DFT results

[PBEsol] LaPtAsO6 (space group P312): static dielectric constant = 14.3
[HSE06] orthorhombic SrAuSi (space group Pmma): calculated bandgap energy = 0.00 eV
[PBEsol] trigonal KScS₂ (space group P-3m1): static dielectric constant = 14.6
[LDA] trigonal GaB₂P₃ (space group P3m1): calculated bandgap energy = 0.00 eV
[PET-MAD-S 1.6 (machine-learned potential)] hexagonal Zr₃Ti₃Ge₂As (space group P-62m), biaxially strained by +2% in the (0001) plane: lowest zone-center optical phonon frequency (negative if imaginary) = 113.1 cm-1
[mBEEF] Hf3TiPd2 (space group P4mm): average DOS within approximately ±0.2 eV of the Fermi level = 0.625 states/eV per atom
[PET-OMat-S (machine-learned potential)] Ge3Si11 (space group R3m): lowest zone-center optical phonon frequency (negative if imaginary) = 53.02 cm-1
[r2SCAN] rhombohedral MgCdZn₅Se₇ (space group R3m): hole effective mass mh* harmonically averaged over directions = 0.455 m_0
[N12] tetragonal HfPdAl₂ (space group P4/mmm): atomic volume = 16.2 Å3/atom
[r²SCAN+SOC] rhombohedral BeCd₂ZnTe₄ (space group R3m): electron band mass = 0.12 m_0
[PBEsol] triclinic Rb₂InBiBr₅Cl (space group P1) (remark: doubtful): static dielectric constant = 16.1
[PET-OMAD-S (machine-learned potential)] tetragonal SrYZn (space group I4/mmm): lowest zone-center optical phonon frequency (negative if imaginary) = 64.00 cm-1
[PET-MAD-S 1.6 (machine-learned potential)] orthorhombic Al₅AsSb₄ (space group Imm2), external pressure of 1 GPa: atomic volume = 27.6 Å3/atom
[r2SCAN] tetragonal LaIrP (space group I4₁md): phonon-limited basal-plane resistivity at 300 K = 104.2 uOhm cm, c-axis resistivity due to electron-phonon scattering at 300 K = 102.4 uOhm cm, e-ph coupling constant = 0.829, average distance an electron travels between collisions at 300 K = 2.087 nm; vs experiment: electron–phonon coupling constant 0.67 (by McMillan's formula, review quoting the group's 2014 measurements)
[BEEF-vdW] HfTiSe2Te2 (space group P-3m1), +1% uniaxial strain along [11-20]: average DOS within approximately ±0.2 eV of the Fermi level = 0.485 states/eV per atom, E_strain = 0.474 meV atom⁻¹, σ_uniaxial (tensile > 0) = 0.718 GPa
[MACE-MPA-0 (machine-learned potential)] tetragonal Nb₄VCrMn₆ (space group I4/mmm): formation energy from the elements = -0.10 eV/atom
[r²SCAN+SOC] In5P4As (space group I-4m2): electron band mass = 0.06 m_0
[N12] tetragonal K₂TaSCl₅ (space group I4mm) (remark: doubtful): hole effective mass mh* harmonically averaged over directions = 1.720 m_0
[MACE-MPA-0 (machine-learned potential)] κ-carbide Co₃AlC: formation energy from the elements = -0.24 eV/atom
[PBEsol] rhombohedral TiTa₄ (space group R-3m): a = 4.623 angstrom, cell parameter along the c axis = 14.10 angstrom, density ρ = 14.73 g/cc, mean nearest-neighbour distance = 2.792 angstrom
[r²SCAN+D3(BJ)-ATM] trigonal NaRhS₂ (space group P-3m1): atomic volume = 17.5 Å3/atom
[HSE12] cubic NbPt₂ (space group Fd-3m) (remark: without LO-TO splitting): highest-frequency Γ mode without LO–TO splitting = 308 cm-1
[HSE06] tetragonal ScHf₂NbO₈ (space group I-4): calculated minimum direct energy gap = 5.119 eV
[PBEsol] monoclinic PbCdSn₂Se₄ (space group P2/m), biaxially strained by -0.8% in the (001) plane: atomic volume = 25.7 Å3/atom
[PBEsol] D1a WNi₄, uniaxial ε_[100] = +2%, ε⊥ = 0: average DOS within approximately ±0.2 eV of the Fermi level = 0.938 states/eV per atom, E_strain = 5.028 meV atom⁻¹, σ_uniaxial (tensile > 0) = 7.013 GPa
[TASK] Ac4N2S3 (space group C2/m) (remark: doubtful): electron band mass = 0.87 m_0
[SOGGA] rhombohedral Sc₂SbS (space group R-3m): ρλ perpendicular to the c-axis = 12.74 10⁻¹⁶ Ω m², (ρλ)_c = 35.25 10⁻¹⁶ Ω m²
[r2SCAN] tetragonal Yb₂ScInO (space group P4/mmm): atomic volume = 20.2 Å3/atom
[HSE06] orthorhombic Ga₂AlSb₂As (space group Imm2): calculated minimum direct energy gap = 1.400 eV
[r2SCAN] cubic platinum silicide (space group Pm-3m): density ρ = 12.99 g/cc, mean nearest-neighbour distance = 2.646 angstrom, a = 3.056 angstrom, average Pt-site bond length (8 nearest neighbors) = 2.646 angstrom; vs experiment: PtSi (Pnma): density 12.4 g/cm³ (300 K)
[r2SCAN] rhombohedral molybdenum(III) oxide (space group R-3c), uniaxially strained by +1% along [11-20] (remark: without LO-TO splitting): highest-frequency Γ mode without LO–TO splitting = 717 cm-1
[rVV10] BS (space group P-3m1) (remark: without LO-TO splitting): highest-frequency Γ mode without LO–TO splitting = 1012 cm-1; vs experiment: BS (rhombohedral layered r-BS, R-3m): highest zone-centre phonon 1041 cm⁻¹ (powder, Raman scattering)